DFT results

With PBE, we obtain for ordered Na0.8Li0.2F (space group I4/mmm) (biaxial ε∥ = +2%, (001) plane) a V/N of 12.6 Å^3/atom.
Calculations on In2CTe (space group R3m) (+2% biaxial strain in the (0001) plane) with MACE-MPA-0 (machine-learned potential) yield a V/N of 25.9 Å^3/atom.
Calculations on Ti1 Zn3 (space group Pm-3m) (at the lattice parameters of VZn3) with SCAN yield a DOS within ~0.2 eV of EF of 0.661 states/eV per atom and an average electron speed at the Fermi level of 4.037 10⁵ m/s.
Calculations on h-boron nitride (space group P6_3/mmc) (biaxial ε∥ = +1%, (0001) plane) with GW (G₀W₀@PBE) yield a theoretical direct gap Eg,dir of 4.821 eV. Measurements on BN (hexagonal (layered), P63/mmc) find a smallest direct gap of 6.42 eV (film, 300 K, photocurrent excitation spectroscopy).